MnGa2O4 (C2/m), (110)-oriented surface, 8.6 Å thick film; r2SCAN meta-GGA (remark: not the ground state); largest atomic spin magnetic moment 4.318 Bohr magnetons
CrRu2Sn (R-3m); revTPSS; largest atomic spin magnetic moment 2.340 Bohr magnetons
dittmarite-type KH2CoPO5; r2SCAN+rVV10; largest atomic spin magnetic moment 2.652 Bohr magnetons
Ba2FeWO6 (Fm-3m); r2SCAN meta-GGA; largest atomic spin magnetic moment 3.761 Bohr magnetons; vs experimental value: Ba2FeWO6 (I4/m): ordered moment 3.49 μB (for Fe, 10 K, neutron powder diffraction)
Rb2Mn3Se4 (Ibam); r2SCAN meta-GGA (remark: not the ground state); largest atomic spin magnetic moment 4.494 Bohr magnetons
Nb4CrN5 (I4/m), (100)-oriented surface, 10.3 Å thick film; r2SCAN meta-GGA (remark: doubtful: the result may have an error that comes from the set-up or the analysis); largest atomic spin magnetic moment 2.982 Bohr magnetons
FePtO3 (Cmmm); r2SCAN-L; largest atomic spin magnetic moment 3.683 Bohr magnetons
Ca2IrInN (P4/mmm), Mn substituting for Ir, 1 in 6; HSEsol; largest atomic spin magnetic moment 3.500 Bohr magnetons
ErPd2Sn, (110)-oriented film, ~9 Å thick, outermost Er replaced by Li; r2SCAN meta-GGA; largest atomic spin magnetic moment 2.853 Bohr magnetons
MnNi3 (P6_3/mmc), (0001)-oriented surface, 4.0 Å thick film; r2SCAN meta-GGA; largest atomic spin magnetic moment 3.952 Bohr magnetons
CuZn2P2O8 (P-1); PBEsol+U; largest atomic spin magnetic moment 0.683 Bohr magnetons
CuC4N2H4Cl2 (C2/m), isolated sheet, 3 monolayers; HSE06+D3; largest atomic spin magnetic moment 0.661 Bohr magnetons
Mg2NiO3 (P-3m1), (11-20)-oriented surface, 7.5 Å thick film; HISS; largest atomic spin magnetic moment 1.764 Bohr magnetons
MnTe (I-4m2), Bi substitutional on Te (Bi(Te)), 1 out of 16; TASK; largest atomic spin magnetic moment 4.455 Bohr magnetons
CeCoSb2 (P4/nmm), (100) surface, 8.6 Å film; DFT (PBEsol); largest atomic spin magnetic moment 0.000 Bohr magnetons
Fr4ZnP2 (R-3m), neutral Zn vacancy, 28-atom cell; r2SCAN+D3(BJ) (remark: doubtful: differences from other cells or methods may come from unequal k-meshes, smearings or other settings); largest atomic spin magnetic moment 0.750 Bohr magnetons
beta-MgMoO4 (C2/m), Si substitutional on O (Si(O)) (site 2 of 5), 1 out of 32; r2SCAN meta-GGA (remark: doubtful: two programs disagree under PBEsol); largest atomic spin magnetic moment 0.425 Bohr magnetons
fergusonite SmNbO4; HSEsol; largest atomic spin magnetic moment 4.899 Bohr magnetons
NaOsOCl4 (C2/m), isolated sheet, 2 monolayers; HSE06+D3(BJ) (remark: doubtful); largest atomic spin magnetic moment 0.984 Bohr magnetons
RhFeNi2O6 (R3); AK13; largest atomic spin magnetic moment 3.998 Bohr magnetons
Mg5VO6 (C2/m); r2SCAN+D3(BJ)-ATM; largest atomic spin magnetic moment 2.374 Bohr magnetons
SrAl4O7 (C2/c), Te substitutional on Al (Te(Al)) (site 1 of 2), 1 out of 8; DFT (PBEsol) (remark: doubtful: the result may have an error that comes from the set-up or the analysis); largest atomic spin magnetic moment 0.181 Bohr magnetons
Y3MnAlS7 (P6_3); r2SCAN meta-GGA (remark: not the ground state); largest atomic spin magnetic moment 4.355 Bohr magnetons
InNiO3 (R3c); EV93; largest atomic spin magnetic moment 0.843 Bohr magnetons